[r2SCAN+D3(BJ)] ordered W0.5Mo0.5Se0.25Te1.75 (space group Pm, No. 6), point defect Sb_Te (site 5 of 7), 1 out of 14: density of states within about 0.4 eV of the Fermi level = 0.290 states/eV per atom
[PET-OMAD-S (machine-learned potential)] Ru (space group Fm-3m), neutral Ru vacancy, 27-atom cell, from the pure elements: defect formation energy = 2.7 eV
[LDA] 3R-niobium disulfide (space group R3m, No. 160), atomically thin sheet, 3 ML: density of states within about 0.2 eV of the Fermi level = 0.827 states/eV per atom
[SevenNet-0+D3(BJ) (machine-learned potential)] In3GaTeSe3 (space group Cm): shear modulus (Hill average) = 10.98 GPa, Young's modulus (Hill average) = 29.15 GPa
[r2SCAN] ordered WSe0.5Te1.5 (space group Pm, No. 6), atomically thin sheet, 3 ML (remark: doubtful): work function = 4.5 eV
[PBE] galena (lead sulfide) (space group Fm-3m, No. 225), (110) slab, 8.5-Å-thick slab: electron affinity = 3.3 eV [expt.: PbS (Fm-3m): electron affinity = 4.6 eV (300 K)]
[r2SCAN] B1 magnesium sulfide: lattice constant a = 5.203 Å [expt.: a = 5.2 Å (cubic, 298 K)]
[PBEsol] TaAsP, (100) slab, around 12 Å in thickness, indices relative to the ordered structure's axes, outermost As exchanged for Si (remark: doubtful: the average over energy may be far from the value at the Fermi level itself, and can even change the other way): density of states within about 0.2 eV of the Fermi level = 0.370 states/eV per atom
[HSE06@PBE] Sn3Se4S2 (space group P-1, No. 2), atomically thin sheet, layer number N = 1: calculated band gap = 1.8 eV
[MACE-MPA-0 (machine-learned potential)] PdAuSn2 (space group P-3m1, No. 164): volume = 22 Å³ per atom
[PBE] Zr2SiGe (space group Pmn21): density of states within about 0.2 eV of the Fermi level = 0.243 states/eV per atom
[LDA] Co2AgPd (space group P2/m, No. 10): density of states within about 0.4 eV of the Fermi level = 1.229 states/eV per atom, spin polarisation near the Fermi level = -74.81 %, largest spin moment on one atom = 1.763 μB
[r2SCAN] ordered Ge0.75Si0.25O2 (space group Immm, No. 71): lattice constant a = 5.655 Å, lattice constant b = 6.154 Å, lattice constant c = 6.171 Å
[MACE-MPA-0 (machine-learned potential)] ordered Mg1.5Cd0.5PbO4 (space group R-3m, No. 166): volume = 13 Å³ per atom
[vdW-DF-C09] In2Te5 (space group I4/m): bulk modulus = 26 GPa
[vdW-DF-C09] Cu2O (cuprous oxide) (space group Pn-3m, No. 224), (111) slab, 7.3-Å-thick slab: ionization potential = 5.1 eV [expt.: ionisation energy = 5.78 eV ((111) face, 90 K, 6 eV laser photoemission)]
[PET-OMat-S (machine-learned potential)] zinc blende Sn0.5Ge0.5: volume = 30 Å³ per atom
[PBE] ordered Sn0.2Si0.8C (space group P3m1, No. 156), point defect Bi_Sn, 1 out of 4 (remark: doubtful: it includes the strain energy of another functional's geometry): substitution energy = 2.9 eV
[SevenNet-0 (machine-learned potential)] Mg2Cd2CaZnO6 (space group Cm, No. 8) (remark: doubtful: the cell and its end members may not have kept one structure): energy of mixing from MgCdZnO3 and MgCdCaO3 in the Cm structure = 10.93 meV/atom
[PBE] Sb2Se2Te, point defect I_Te in a sheet, biaxially strained in plane by +1.5%, doped at 1 in 7 (remark: doubtful): net spin moment of the cell = 0.353 μB, largest spin moment on one atom = 0.014 μB
[PBEsol] CoF2 (space group P42/mnm), neutral F interstitial, 24-atom cell, Co-rich (remark: doubtful): defect formation energy = 1.4 eV
[HSE06] CaMg2Sb2 (space group P-3m1, No. 164), (10-11) slab, 14.2-Å-thick slab: electron affinity = 3.7 eV
[MACE-MPA-0 (machine-learned potential)] NaBiZrTiO6 (space group Cm, No. 8): shear modulus (Hill average) = 24.43 GPa, Young's modulus (Hill average) = 64.00 GPa, highest zone-centre vibration of the computed cell = 829.2 cm⁻¹, energy of mixing from NaBiTi2O6 and NaBiZr2O6 in the C2/m structure = 2.552 meV/atom, Poisson's ratio (Hill average) = 0.310, longitudinal speed of sound in a polycrystal = 4.406 km/s
[r2SCAN] Ba2PbTiO6 (space group P4mm, No. 99), point defect V_O× (6-fold site), vs. pure elements, 40 atoms/cell: defect formation energy = 2.4 eV
[rigid-ion Morse (force field)] TiO2 (titanium dioxide) (space group P6_3/mmc, No. 194): volume = 23 Å³ per atom [expt.: TiO2 (P42/mnm): volume = 10.41 Å³/atom (diffraction)]
[RPBE] rhombohedral Bi (space group R-3m), (10-11) surface, 15.1 Å film: work function = 4.1 eV [expt.: Bi (rhombohedral, R-3m): work function = 4.2 eV]
[HSE06@PBE] GeSiN2O (space group Cc, No. 9), (010) slab, 8.5-Å-thick slab: electron affinity = 3.9 eV
[PBE] Mg3La3TlGa2 (space group P3, No. 143), point defect V_Ga× (next to 3 La and 6 Mg), periodic cell with 27 atoms (remark: doubtful): net spin moment of the cell = 0.499 μB, largest spin moment on one atom = 0.019 μB
[LDA] ordered Al0.5Ga0.5Sb (space group P-4m2, No. 115): volume = 28 Å³ per atom
[optB88-vdW] Hf2TiSe6 (space group C2/m), neutral Se interstitial, 27-atom cell, from the pure elements (remark: doubtful: it includes the strain energy of another functional's geometry): defect formation energy = 1.9 eV
[SevenNet-l3i5 (machine-learned potential)] ordered Mg0.5Zn0.5O (space group R3m, No. 160), (11-20) slab, 8.1-Å-thick slab: surface energy = 1.1 J/m²
[PET-OMAD-S+D3(BJ) (machine-learned potential)] ordered Mg0.25Zn0.75S0.5Te0.5 (space group P3m1, No. 156), (11-20) slab, 8.3-Å-thick slab: surface energy = 0.6 J/m²